{"compound": "wurtzite boron nitride", "system": "[1-100], [11-20] shear strain component = +1.12%", "method": "DFT-PBE", "calculated smallest direct gap [eV]": 8.228, "experiment": "BN (hexagonal (h-BN), P63/mmc): smallest direct gap 6.4 eV (film, 300 K, photocurrent spectroscopy)"}